Calculations on Ga incorporated on the In sublattice (next to 2 In, 6 La and 4 Rh) in La2Rh2In3 (C2/m) (doped with 16.7% gallium) with HISS yield a density of states within about 0.4 eV of the Fermi energy of 0.490 states/eV per atom.

With optB88-vdW, we obtain for neutral Pt on the S site (site 3 of 6) in Nb2Pt3S6Se4 (P3m1) (45-atom supercell) a density of states within about 0.4 eV of the Fermi energy of 0.333 states/eV per atom.

Calculations on TiNb2SiGe5 (C2) with DFT (r2SCAN) yield a density of states within about 0.4 eV of the Fermi energy of 0.297 states/eV per atom, a G_Hill of 119.6 GPa, a Young's modulus (Voigt–Reuss–Hill average) of 283.4 GPa, an excess enthalpy over a mechanical mixture of C222 TiNb2Ge6 and C222 TiNb2Si6 of 11.38 meV/atom, a Voigt-Reuss-Hill Poisson ratio ν_VRH of 0.185 and a longitudinal sound velocity vl (polycrystalline) of 6.498 km s⁻¹.

Experimentally, Fe3Ga (Fm-3m) has an ordered moment of 2.5 μB (for Fe). Calculations on D03 Fe3Ga with hybrid DFT (HSE06) yield a density of states within about 0.4 eV of the Fermi energy of 0.425 states/eV per atom, a spin polarization around the Fermi energy of -48.77 % and a largest on-site spin moment of 3.211 Bohr magnetons.

Calculations on Bi incorporated on the Ir sublattice in A15 Cr3Ir (1 in every 8 substituted) with OFR2 yield a density of states within about 0.4 eV of the Fermi energy of 1.288 states/eV per atom.

With DFT (r2SCAN), we obtain for SnPtS3Te (Cm) a density of states within about 0.4 eV of the Fermi energy of 0.127 states/eV per atom.

Calculations on Au incorporated on the Zr sublattice (8-fold site) in Mn5Si3-type Zr5Si3 (P63/mcm) (1 in every 20 substituted) with DFT (r2SCAN) yield a density of states within about 0.4 eV of the Fermi energy of 0.525 states/eV per atom.

Calculations on Nb3Hg2 (I4/mmm) with HISS yield a density of states within about 0.4 eV of the Fermi energy of 0.384 states/eV per atom.

With r²SCAN+rVV10, we obtain for Pb substituting for Sn (next to 3 S and 3 Se) in NbSn4S8Se2 (P-3m1) (1 in 16) a density of states within about 0.4 eV of the Fermi energy of 0.179 states/eV per atom.

Calculations on Ta substituting for Ge in Ni2Ge (P63/mmc) (1 in 12) with rev-vdW-DF2 yield a density of states within about 0.4 eV of the Fermi energy of 0.558 states/eV per atom.

Calculations on Y2Rh3Sn5 (P21) with hybrid DFT (HSE06) yield a density of states within about 0.4 eV of the Fermi energy of 0.334 states/eV per atom.

Calculations on Ir substituting for Co (site 2 of 2) in Co4NiSi10 (I4/mmm) (12.5% Ir) with DFT (PBEsol) yield a density of states within about 0.4 eV of the Fermi energy of 0.277 states/eV per atom.

Calculations on In incorporated on the Bi sublattice in Y2BiO2 (I4/mmm) (doped with 20% indium) with DFT (r2SCAN) yield a density of states within about 0.4 eV of the Fermi energy of 0.218 states/eV per atom.

Calculations on ScFe12 (Immm) with r²SCAN+rVV10 yield a density of states within about 0.4 eV of the Fermi energy of 0.624 states/eV per atom, a spin polarization around the Fermi energy of -46.83 % and a largest on-site spin moment of 2.900 Bohr magnetons.

Calculations on In substituting for Al in Cr3Al (Pm-3n) (25% In) with DFT-LDA yield a density of states within about 0.4 eV of the Fermi energy of 0.693 states/eV per atom.

As measured, FeB (Pnma) has an ordered moment of 1.1 μB (for Fe, 4 K, magnetisation). With DFT (r2SCAN), we obtain for FeB (Cmcm) a density of states within about 0.4 eV of the Fermi energy of 0.480 states/eV per atom, a spin polarization around the Fermi energy of -48.14 % and a largest on-site spin moment of 2.048 Bohr magnetons.

With vdW-DF3-opt2, we obtain for BaCu3O4 (Pm-3n) a density of states within about 0.4 eV of the Fermi energy of 0.602 states/eV per atom.

Calculations on neutral O in an interstitial position in LaFe3Ge2 (P63/mmc) (36-atom supercell) with DFT (r2SCAN) (remark: doubtful: the cell's symmetry or starting geometry may have kept it from a lower structure) yield a density of states within about 0.4 eV of the Fermi energy of 0.590 states/eV per atom.

Calculations on Cu substituting for Rh in TiRh3 (Pm-3m) (4.17% Cu) with HSEsol yield a density of states within about 0.4 eV of the Fermi energy of 0.529 states/eV per atom.

With TM, we obtain for HgSb2 (P-3m1) a density of states within about 0.4 eV of the Fermi energy of 0.358 states/eV per atom.

With hybrid DFT (HSE06), we obtain for WMoSiGe3 (Amm2) a density of states within about 0.4 eV of the Fermi energy of 0.108 states/eV per atom.

With LAK, we obtain for Hg substituting for Al in Mg4AlSn (P4/mmm) (1 in 4) a density of states within about 0.4 eV of the Fermi energy of 0.307 states/eV per atom.

Calculations on Ge incorporated on the Ga sublattice in Sc3Zn7Ga2 (C2/m) (1 in every 6 substituted) with vdW-DF2 yield a density of states within about 0.4 eV of the Fermi energy of 0.642 states/eV per atom.

Calculations on As incorporated on the S sublattice (site 2 of 5) in Nb2W2S5Se3 (Pm) (1 in every 10 substituted) with GFN1-xTB (tight binding) yield a density of states within about 0.4 eV of the Fermi energy of 0.825 states/eV per atom.

With hybrid DFT (HSE06), we obtain for Br incorporated on the Te sublattice (4-fold site) in Sc3Te4 (Pbam) (1 in every 16 substituted) a density of states within about 0.4 eV of the Fermi energy of 0.302 states/eV per atom.

Calculations on SnSi7C2Ge6 (Imm2) with hybrid DFT (HSE06) yield a density of states within about 0.4 eV of the Fermi energy of 0.120 states/eV per atom.

Calculations on TaNbWVS8 (Pmm2) with HSE06+D3(BJ) yield a density of states within about 0.4 eV of the Fermi energy of 0.135 states/eV per atom and a largest on-site spin moment of 1.486 Bohr magnetons.

Calculations on In incorporated on the Zn sublattice (next to 4 Ag and 8 Zn) in Ag4Zn5 (I4/mmm) (1 in every 15 substituted) with DFT (r2SCAN) yield a density of states within about 0.4 eV of the Fermi energy of 0.228 states/eV per atom.

Calculations on Cu substituting for Ni in WNiAl2 (Fm-3m) (1 in 8) with DFT (PBEsol) yield a density of states within about 0.4 eV of the Fermi energy of 0.783 states/eV per atom.

With OFR2, we obtain for neutral W on the Mo site (next to 4 Mo and 4 W) in W5Mo3 (Pmm2) (32-atom supercell) a density of states within about 0.4 eV of the Fermi energy of 0.519 states/eV per atom.

Calculations on Hf substituting for Co in L12 TaCo3 (Pm-3m) (1 in 24) with r²SCAN+rVV10 yield a density of states within about 0.4 eV of the Fermi energy of 0.784 states/eV per atom.

Calculations on a neutral Ga vacancy (9-fold site) in BaMg6Ga4 (P-6m2) (33-atom cell) with MS1 yield a density of states within about 0.4 eV of the Fermi energy of 0.363 states/eV per atom.